Ga2AlP2As in P3m1 was studied in MACE-MPA-0+D3(BJ) (machine-learned potential), where its volume equals 21.0 Å3/atom.
orthorhombic ordered Mg0.5Zn0.5O in Pmn21, no. 31 ([001] axis strained uniaxially by -2.4%) was studied in r²SCAN+rVV10, where its volume equals 11.6 Å3/atom.
Measurements on unstrained HfN (Fm-3m) find a volume of 11.53 Å³/atom (diffraction). Within DFT (PBE), hexagonal hafnium nitride in P63/mmc, no. 194 ([0001] axis strained uniaxially by +1.6%) is found to have a volume of 11.8 Å3/atom.
Within PET-OMat-S+D3(BJ) (machine-learned potential), trigonal CdZn2S3 in P3m1, no. 156 is found to have a volume of 21.3 Å3/atom.